Crystal & Symmetry & Case & Theory & Remark & Result & experiment \\
\hline
BaMn2Al9 & P6/mmm & Sn substituting for Al (2-fold site), 11.1% Sn & HSE06 hybrid DFT & - & DOS within ~0.4 eV of EF 0.317 states/eV per atom; spin polarization near EF -17.42 %; total magnetic moment per cell 4.206 μB; max. atomic spin moment ms 2.868 μB & - \\
UFe3B2 & P6/mmm & neutral B vacancy, 36-atom simulation cell, with respect to the elemental phases & MACE-MPA-0 (machine-learned potential) & - & defect formation energy 2.02 eV & - \\
MgRhIn2 & Cmcm & (001) facet, thickness t = 16.8 Å & HSEsol & - & work function φ 3.94 eV & - \\
Pt2Cu3Al2 & R3m & - & BEEF-vdW & - & DOS within ~0.2 eV of EF 0.428 states/eV per atom & - \\
bismuth monobromide (BiBr) & P-1 & Sn replacing Bi (site 1 of 4), 1 of 16 replaced & HSE06+D3(BJ) & doubtful & theoretical largest spacing between adjacent energy levels near the Fermi level 0.504 eV & undoped BiBr (C2/m): band gap 0.22 eV (infrared absorption at room temperature) \\
Pd2Se3 & - & neutral Pd vacancy in a sheet, supercell of 20 atoms & HSE06 hybrid DFT & - & work function φ 5.64 eV & - \\
Ba2ThCu2S5 & C2/m & (010) surface, 4.1 Å film & r2SCAN meta-GGA & - & electron affinity 2.06 eV & - \\
WRu2Zn & Fm-3m & neutral Zn vacancy, 32-atom cell, from the pure elements & r2SCAN+D3(BJ) & - & defect formation energy 2.30 eV & - \\
Co5Pd & P4/mmm & (110) facet, thickness t = 7.2 Å & DFT (PBEsol) & - & average distance from each atom to its closest neighbor 2.377 Å; vertical distance between the film's topmost and bottommost nuclei 5.816 Å; shortest interatomic distance 2.324 Å & - \\
Y5Co2Cu & Fmmm & neutral Cu-on-Co antisite, 32-atom cell, from the pure elements & DFT (PBEsol) & doubtful: it relaxed to a cell whose proportions differ from the given one's by over 8% & defect formation energy 0.20 eV & - \\
SrMg5Y4 & P4/mmm & - & r2SCAN meta-GGA & - & lattice parameter along the a axis 3.870 Å; c-axis lattice parameter 19.62 Å & - \\
CoAu3Al6 & P3m1 & (11-20) facet, thickness t = 4.2 Å & r2SCAN meta-GGA & - & work function φ 4.60 eV & - \\
U4SbPN4 & Cmmm & - & HSE06 hybrid DFT & doubtful: it includes the strain energy of another functional's geometry & enthalpy of mixing ΔH_mix from the I4/mmm end members U2SbN2 and U2PN2 -72.86 meV atom⁻¹ & - \\
InAlPAs & Cm & (010) facet, thickness t = 8.2 Å & sX-LDA & - & IP 5.79 eV & - \\
hexagonal tungsten(VI) oxide & P6/mmm & Ti replacing W, 16.7% Ti-doped & rev-vdW-DF2 & doubtful & total magnetic moment per cell 0.115 μB; max. atomic spin moment ms 0.017 μB & - \\
RuIn2 & P4/mmm & Cd replacing In, 1 of 16 replaced & DFT (PBEsol) & - & DOS within ~0.4 eV of EF 0.477 states/eV per atom & - \\